Compound, Symmetry, System, experiment, Method, Remark, Result
Mn3Sn, P6_3/mmc, at 6 GPa, -, MACE-MPA-0 (machine-learned potential), -, average volume per atom 13.2 Å³ per atom
C27H22N2O, P-1, at 2 GPa, -, HSE06+D3(BJ), -, theoretical energy gap 2.52 eV
Al2ZrTaN4, P2/m, -, -, SevenNet-0 (machine-learned potential), -, average volume per atom 10.3 Å³ per atom
Ba2HfZrF12, C222, "+1.5% biaxial strain in the (100) plane, other dimensions held", -, PBEsol, doubtful, effective mass of electrons 8.08 m0
Ti6NiAl, Pm-3, +0.5% biaxial strain in the (001) plane, -, PET-OMAD-S (machine-learned potential), -, energy difference ΔE with respect to the unstrained lattice 0.516 meV atom⁻¹; ⟨σ_∥⟩ (tension positive) 1.088 GPa
InAl5SbAs5, Pmm2, -, -, SevenNet-l3i5+D3(BJ) (machine-learned potential), without LO-TO splitting, highest phonon wavenumber at q = 0 (without LO–TO splitting) 363 cm⁻¹
V3Co, Pm-3n, "+3% uniaxial strain along [110], other dimensions held", -, PBEsol, "doubtful: the average over energy may be far from the value at the Fermi level itself, and can even change the other way", "near-Fermi-level density of states (DOS, window half-width ≈ 0.2 eV) 0.804 states/eV per atom"
TiPt2S2Se4, P3m1, at 0.5 GPa, -, MS-PBEl, -, "near-Fermi-level density of states (DOS, window half-width ≈ 0.2 eV) 0.213 states/eV per atom"
C14H10Cl4FeO2S7, P-1, -, -, HSE06+D3(BJ), -, magnetization M 0.13 μ_B/atom
Ni5Cu, P-6m2, -, -, PBEsol+SOC, -, magnetization M 0.47 μ_B/atom
SeO2Cl2, Fdd2, -, -, HSE06+D3, doubtful: it relaxed to a cell whose proportions differ from the given one's by over 8%, theoretical E_g^dir 4.376 eV; reciprocal of the direction-averaged inverse hole effective mass 4.413 m0
Sc6Ru3Pt2, Immm, -, -, PET-OMat-S (machine-learned potential), -, B_0 116 GPa
BaBiO3, Pm-3m, -, BaBiO3 (C2/m): volume 16.35 Å³/atom (diffraction), r2SCAN, -, average volume per atom 16.7 Å³ per atom
MgPb4SSe4, I4/m, +1% biaxial strain in the (001) plane, -, PET-OMAD-S (machine-learned potential), -, energy difference ΔE with respect to the unstrained lattice 2.158 meV atom⁻¹; ⟨σ_∥⟩ (tension positive) 1.266 GPa
BaSrPb, P4/nmm, -, -, N12, -, G_Hill 10.20 GPa; aggregate Young's modulus Y (VRH) 26.04 GPa; C11 32.20 GPa; C12 9.23 GPa; C13 14.28 GPa; C33 35.76 GPa
Au7Al3, C2/m, -, -, PET-OMat-S (machine-learned potential), without LO-TO splitting, highest phonon wavenumber at q = 0 (without LO–TO splitting) 289 cm⁻¹
CuAuBiSn2, P3m1, -, -, PET-OMat-S (machine-learned potential), -, G_Hill 12.60 GPa; aggregate Young's modulus Y (VRH) 35.12 GPa; C11 73.58 GPa; C12 50.82 GPa; C13 49.08 GPa; C33 57.25 GPa
Ni2SbPO8, Imm2, -, -, PBEsol, -, "near-Fermi-level density of states (DOS, window half-width ≈ 0.4 eV) 0.283 states/eV per atom; spin polarization near the Fermi level 7.97 %; largest local magnetic moment (spin contribution) 0.850 Bohr magnetons"
ZrPt5Ag2, I4/mmm, -, -, MACE-MPA-0 (machine-learned potential), -, G_Hill 59.40 GPa; aggregate Young's modulus Y (VRH) 157.9 GPa; C11 215.6 GPa; C12 137.4 GPa; C13 122.8 GPa; C33 196.3 GPa
CrRu4, I4/m, -, -, SevenNet-l3i5 (machine-learned potential), -, "C44 131.5 GPa; VRH Poisson's ratio 0.359; speed of sound (longitudinal, polycrystalline) 6.148 km s⁻¹; transverse elastic wave velocity in the polycrystal 2.882 km s⁻¹; Θ_D (elastic) 403.2 K"
CaSbSe3, R-3, on the lattice of CaSbS3, -, r²SCAN+D3(BJ), -, effective mass of electrons 0.58 m0
MgAgGaTe3, Cm, -, -, GW (G0W0 from r²SCAN), -, theoretical E_g^dir 1.274 eV
Ni3FePt4, P4/mmm, -, -, r2SCAN, -, "near-Fermi-level density of states (DOS, window half-width ≈ 0.2 eV) 0.945 states/eV per atom; spin polarization near the Fermi level -64.33 %; G_Hill 97.34 GPa; aggregate Young's modulus Y (VRH) 255.9 GPa; C11 380.9 GPa; C12 137.7 GPa"
delafossite AgAlO2, R-3m, -2.4% uniaxial strain along [1-100], unstrained AgAlO2 (P63/mmc): volume 11.09 Å³/atom (diffraction), LDA, -, average volume per atom 10.5 Å³ per atom
AgCuZnGeTe4, I-4, +2% biaxial strain in the (001) plane, -, r2SCAN, -, out-of-plane strain normal to (001) -2.516 %
Co4Ni3Ag, P2/m, -, -, MACE-MPA-0 (machine-learned potential), -, minimum optical phonon frequency ω_min at the Γ point (imaginary modes negative) 73.20 cm⁻¹
ZrTa2SnSe8, P2/m, -, -, r²SCAN+rVV10, -, average volume per atom 24.7 Å³ per atom
MgPd5Sn, P4/mmm, -, -, PBEsol, -, formation energy -0.46 eV atom⁻¹
Cu2ZnGeS2Te2, C2, +1.2% biaxial strain in the (001) plane, -, HSE06, -, cell parameter a 12.77 Å; lattice constant b 5.740 Å; c-axis lattice parameter 5.608 Å; calculated density 5.244 g/cm3; ⟨d_NN⟩ 2.390 Å; shortest Cu–neighbor distance in the first coordination shell 2.337 Å
GeSi6C, Amm2, -1.5% uniaxial strain along [001], -, PBEsol, -, "near-Fermi-level density of states (DOS, window half-width ≈ 0.2 eV) 0.135 states/eV per atom; energy difference ΔE with respect to the unstrained lattice 1.255 meV atom⁻¹; tension-positive uniaxial stress -1.401 GPa"
β-Nb2C, P-31m, -, -, PBEsol+DMFT, -, maximum dynamically screened moment of a d shell in the paramagnetic state 0.070 Bohr magnetons; highest instantaneous on-site magnetic moment of the d electrons 1.691 Bohr magnetons; quasiparticle mass enhancement 1.087
VPO5, P42/mbc, +2% uniaxial strain along [001], unstrained VPO5 (Pnma): volume 11.87 Å³/atom (diffraction), vdW-DF3-opt1, -, average volume per atom 12.4 Å³ per atom